Calculated properties

## GaCdBO4 (I-4)
r2SCAN + spin-orbit coupling results
hole-band spin splitting: 0.00 meV
CB spin splitting: 0.00 meV

## Sr3Cu4Au2 (C2/m)
DFT (r2SCAN) results
Sr 4d PDOS at E_F (states/eV/Sr atom): 0.39
Cu 3d PDOS at E_F (states/eV/Cu atom): 0.060
Au 5d PDOS at E_F (states/eV/Au atom): 0.047

## Ba2TaO4 (I4/mmm)
r2SCAN+rVV10 results
remark: metallic, and in good metals electrons carry most of the heat
charge-carrier thermal conductivity LσT at room temperature calculated with r²SCAN: 21 W m⁻¹ K⁻¹
B/G ratio: 1.95
longitudinal sound velocity: 3.37 km/s
transverse elastic wave velocity v_t: 1.86 km/s
Debye-averaged speed of sound: 2.07 km/s
Θ_D: 222 K
minimal lattice thermal conductivity (k_min): 0.51 W m⁻¹ K⁻¹

## CaAs2 (Cmcm)
DFT (r2SCAN) results
reflectance (λ = 450 nm): 40 %
reflectance (λ = 550 nm): 55 %
reflectance (λ = 633 nm): 60 %
reflectance (λ = 650 nm): 61 %

## Ga2SbP (P-4m2)
r2SCAN+rVV10 results
computed band gap: 0.50 eV

## As2O3 (C2)
r2SCAN+rVV10 results
volume: 16.5 Å³ per atom
observed: As2O3 (P21/c): volume = 15.41 Å³/atom (diffraction)

## VBiNaCl6 (P-31c)
r2SCAN+U+rVV10 results
nearest-neighbour bond length d(V–Cl): 2.50 Å
nearest-neighbour bond length d(Bi–Cl): 2.72 Å
nearest-neighbour bond length d(Na–Cl): 2.80 Å

## Eu4OI6 (P63mc)
r2SCAN+rVV10 results
B/G ratio: 2.20
longitudinal sound velocity: 2.81 km/s
transverse elastic wave velocity v_t: 1.49 km/s
Debye-averaged speed of sound: 1.67 km/s
Θ_D: 154 K
minimal lattice thermal conductivity (k_min): 0.31 W m⁻¹ K⁻¹